tetragonal Ti4Co5Ni (P4/mmm), under biaxial strain of +1% in the (110) plane, other dimensions fixed / PBEsol / mean distance to the nearest neighbour: 2.491 Å / shortest distance from Co to its first shell of neighbours: 2.451 Å / longest distance from Co to its first shell of neighbours: 2.997 Å
cubic BaCaYBiO6 (F-43m) / r2SCAN / calculated band gap: 2.66 eV
RbTe2O6 (Fd-3m), on the lattice of KTe2O6 / PBE / bulk modulus: 103 GPa
monoclinic V4AuO10 (C2/m) / PBE+U / net moment: 0.07 μB/atom
Bi2Te2Se, sheet, biaxial in-plane strain ε = +2% / HSE06@PBE (remark: doubtful) / ionization energy: 6.31 eV
hexagonal Fe2OS (P-6m2), at 10 GPa / r2SCAN (remark: doubtful) / mean Fermi velocity: 3.086 10⁵ m/s
trigonal Mg2Hg3Zn3S8 (P3m1), (0001) biaxial strain, ε = -1% / MACE-MPA-0 (machine-learned potential) / volume: 23.1 Å³/atom
monoclinic Pb2ZrSnO6 (Cm) / SevenNet-0+D3(BJ) (machine-learned potential) (remark: without LO-TO splitting) / top optical phonon: 758 cm-1
monoclinic HfSiO4 (P2), under uniaxial strain of -0.75% in the [010] direction / PBE / calculated band gap: 4.81 eV; vs measured: unstrained HfSiO4 (amorphous): band gap 6.0 eV
rhombohedral ZrMoN2 (R-3m), (0001) biaxial strain, ε = +0.75% / PBEsol / density of states within about 0.2 eV of the Fermi level: 0.551 states/eV per atom / energy relative to the unstrained cell: 1.557 meV/atom / mean in-plane stress, positive in tension: 3.045 GPa
hexagonal NaF (P63/mmc) / PET-MAD-S 1.6 (machine-learned potential) / volume: 14.8 Å³/atom; vs measured: NaF (Fm-3m): volume 12.44 Å³/atom (303 K, diffraction)
antiperovskite Cr3GaN, under uniaxial strain of -1.5% in the [111] direction / PBE / volume: 11.1 Å³/atom
monoclinic W3Ge2Si4 (C2/m), sheared by +3% between the [001] and [010] axes / PBE / density of states within about 0.2 eV of the Fermi level: 0.136 states/eV per atom
orthorhombic SrCaC2O6 (Pmc21), under biaxial strain of +2.25% in the (001) plane, other dimensions fixed / r2SCAN / mean distance to the nearest neighbour: 1.532 Å / shortest distance from Sr to its first shell of neighbours: 2.590 Å / longest distance from Sr to its first shell of neighbours: 2.855 Å
monoclinic K2Co3PdO6 (C2/m) / PBE+U / net moment: 0.25 μB/atom
monoclinic GaAl2N3 (Cm), under biaxial strain of +1% in the (001) plane, other dimensions fixed / PBE / calculated smallest direct gap: 3.012 eV; vs measured: GaAl2N3 (alloy, P63mc): band gap 4.87 eV (film, optical transmittance and reflectance)
tetragonal CdSc2S4 (I-4) / PBE / energy of formation: -1.34 eV/atom
tetragonal KMgSb (P4/nmm), (001) biaxial strain, ε = -3% / PBE / strain normal to the (001) plane: 2.315 %
orthorhombic Ba2SrTi3O9 (Cmmm) / r2SCAN / calculated band gap: 2.20 eV
monoclinic Sc5YN6 (C2/m) / PET-MAD-S 1.6+D3(BJ) (machine-learned potential) / volume: 11.7 Å³/atom
trigonal GeSi3 (P3m1) / PBEsol / lowest optical phonon at the zone centre (negative if imaginary): 82.61 cm⁻¹
W3MoTeSe7 (Pm) / PBE+D3(BJ) / volume: 21.0 Å³/atom
rhombohedral Si5C3Ge2 (R3m) / PET-OMat-S (machine-learned potential) / volume: 13.9 Å³/atom
Ga4Al2P5As (Pmm2), at 3 GPa / GFN1-xTB (tight binding) / volume: 21.3 Å³/atom
tetragonal ScVZn2 (P4/mmm), magnetic moments reversed on every other (001) plane / PBEsol / density of states within about 0.4 eV of the Fermi level: 0.908 states/eV per atom / largest spin moment on one atom: 1.116 μB / energy relative to the ferromagnetic start: 6.46 meV per V atom
SrPbTi2O6 (P4/mmm), -1% uniaxial strain along [001] / PBE (remark: doubtful) / mean electron mass: 0.65 m_e
hexagonal Sr2TlAsI2 (P-6m2), (0001) biaxial strain, ε = +1.5% / PBE / lowest optical phonon at the zone centre (negative if imaginary): 30.08 cm⁻¹
rhombohedral Co4SiGe3 (R3), (0001) biaxial strain, ε = +3% / PBE / energy relative to the unstrained cell: 21.02 meV/atom / mean in-plane stress, positive in tension: 8.784 GPa
orthorhombic SiGeO4 (Cmmm), +3% strain along the [001] axis, no transverse cell relaxation / PBE / static permittivity: 14.3
orthorhombic Eu3Co4Si4 (Immm) / PBE+U / net moment: 1.85 μB/atom
monoclinic KLaZrTiO6 (P2/m) / PBE+U / lowest optical phonon at the zone centre (negative if imaginary): -184.2 cm⁻¹
tetragonal K2WF4Cl2 (P4/mmm) / LDA / density of states within about 0.2 eV of the Fermi level: 0.897 states/eV per atom